DFT results

Cl12Cr2RbTl3V2 [No. 6] by HSE06 → computed band gap including spin-orbit coupling 3.11 eV
Bi4O6Pd [No. 227] by r2SCAN → computed smallest valence-to-conduction band separation at the same k-point 2.23 eV
CaCs4H4S [No. 87] by r2SCAN+rVV10 → computed smallest valence-to-conduction band separation at the same k-point 3.21 eV
C3GeTa4 [No. 166] by r2SCAN → mass density 13.73 g/cm^3, energy relative to competing phases 27 meV/atom, cohesive energy (E_coh) 7.92 eV per atom, DOS at the Fermi level 0.39 per eV per atom
Lu3Cu5In2O10 [C2/m] by r2SCAN → atomic volume 14.3 A^3/atom
Ge2HgMgP4 [No. 82] by DD-r2SCANH with spin-orbit coupling → computed band gap 1.84 eV
CaIn2As2 [P63/mmc], (10-11) surface by r2SCAN+rVV10 (remark: may be polar) → E_surf 0.89 J m-2
Bi2Hf2N [No. 166], (0001) slab by vdW-DF-cx → WF 4.01 eV
Eu3Al2Si3O12 [Ia-3d] by r2SCAN → atomic volume 11.2 A^3/atom
B2Mn4RuSi [No. 140], (0 0 1) slab by r2SCAN → E_surf 2.01 J m-2
C3Tc2Zr2 [No. 12] by r2SCAN → heat of formation -0.59 eV per atom
Li2AgSb [F-43m] by r2SCAN+rVV10 → atomic volume 17.8 A^3/atom; vs experiment: volume = 17.83 Å³/atom (diffraction)
BiCu4Na2O8 [No. 13] by r2SCAN → mass density 5.64 g/cm^3, energy relative to competing phases 39 meV/atom, cohesive energy (E_coh) 3.86 eV per atom
AlCd2Pt5Si7 [No. 156] by r2SCAN → magnetic moment per atom 0.00 Bohr magnetons per atom
Ga2Mg3Pt6Sb [No. 139], (0 0 1) slab by RPBE → RPBE ΔE_ads(*Cl) 0.00 eV
LiMgGeS3 [P-31m], (0001) surface, against: water by r2SCAN+rVV10 → semilocal IP 4.41 eV, electron affinity E_ea calculated with a semilocal XC functional 1.79 eV
S4TaTi [No. 26] by rev-vdW-DF2 → interlayer sliding barrier 1.26 meV Å⁻², interlayer sliding barrier (at the harder gap if there are two) 1.26 meV Å⁻²
O20Sn7Zr3 [No. 13] by HSE06 → atomic volume 12.0 A^3/atom
CsO12P3Ti2 [No. 167] by HSE06 → computed smallest valence-to-conduction band separation at the same k-point 4.54 eV, mass density 3.59 g/cm^3, energy relative to competing phases -3 meV/atom
Li2Mg2SiSr2Te3 [No. 6] by r2SCAN → atomic volume 28.7 A^3/atom
Ba2Bi3Gd3O13Te [No. 12] by r2SCAN → mass density 5.75 g/cm^3, energy relative to competing phases 93 meV/atom, cohesive energy (E_coh) 5.22 eV per atom
AsBeGeP [No. 9], (0 1 0) slab, slab: large by the study of adsorption in HSE06 (starting from r2SCAN's structures) → adsorption energy E_ads of CO calculated with the HSE06 hybrid functional -0.66 eV
beta-O5V2, (1 0 0) slab by r2SCAN+rVV10 → electron affinity E_ea calculated with a semilocal XC functional 7.25 eV, semilocal IP 9.05 eV; vs experiment: O5V2 (Pmmn): electron affinity = 6.46 eV
Br12Mg7 [No. 148] by r2SCAN+rVV10 → atomic volume 26.2 A^3/atom
BaNi4O16SrV4 [No. 120] by r2SCAN+U → magnetic moment per atom 0.00 Bohr magnetons per atom
BaLaO3RuScSi [No. 129] by PBEsol → shear modulus μ 60 GPa, modulus of elasticity in tension 156 GPa
CuLiNaP [No. 31] by r2SCAN → magnetic moment per atom 0.00 Bohr magnetons per atom
Bi3Cs6F20K [No. 42] by r2SCAN+rVV10 → magnetic moment per atom 0.00 Bohr magnetons per atom
I6Li2Th [No. 162] by r2SCAN+rVV10 → atomic volume 36.6 A^3/atom
Tl22Cu8ScMoBr48 [P-1] by r2SCAN+U+rVV10 → heat of formation -0.81 eV per atom
D022 TiAl3 [I4/mmm], (001) surface by r2SCAN → E_surf 1.95 J m-2
HfC [P63/mmc] by r2SCAN → heat of formation -0.83 eV per atom; vs experiment: HfC (cubic, Fm-3m): formation enthalpy = -1.134 eV/atom (298 K)